Cd2P3I (space group C2/c); r²SCAN; formation energy: -0.33 eV per atom
Na3As-type sodium antimonide; GGA-PBE; formation energy: -0.44 eV per atom [experimental value: formation enthalpy = -200 kJ/mol (298 K, thermochemical tables)]
FeN (space group F-43m); r²SCAN; formation energy: -0.15 eV per atom
Cs2(O2)(OH)·H2O (space group P1, no. 1); r²SCAN; formation energy: -1.15 eV per atom
AgBa2TaO6 (space group Fm-3m); GGA-PBE; formation energy: -2.20 eV per atom
Rh3Ni3Zr2 (space group Pmmm, no. 47); r²SCAN; formation energy: -0.60 eV per atom
RaAg2GeS4 (space group I-42m); r²SCAN; formation energy: -0.91 eV per atom
NiCo3H2 (space group P4/mmm, no. 123); r2SCAN+rVV10; formation energy: 0.07 eV per atom
NbMnNi2Sb2 (space group P-4m2); r²SCAN; formation energy: -0.31 eV per atom
AuRbTe (space group Cmcm, no. 63); r2SCAN+rVV10; formation energy: -0.71 eV per atom
MnAuF6 (space group I4/mmm); r²SCAN; formation energy: -1.95 eV per atom
SnPtLa (space group F-43m, no. 216); r²SCAN; formation energy: -1.02 eV per atom
CsCl-type MgEr; GGA-PBE; formation energy: -0.07 eV per atom
Cs3CuF5 (space group C2/c); r²SCAN; formation energy: -2.49 eV per atom
magnesium polonide (MgPo) (space group F-43m, no. 216); r²SCAN; formation energy: -0.78 eV per atom
Ta2Ti2La2N5 (space group R-3m, no. 166); r²SCAN; formation energy: -1.44 eV per atom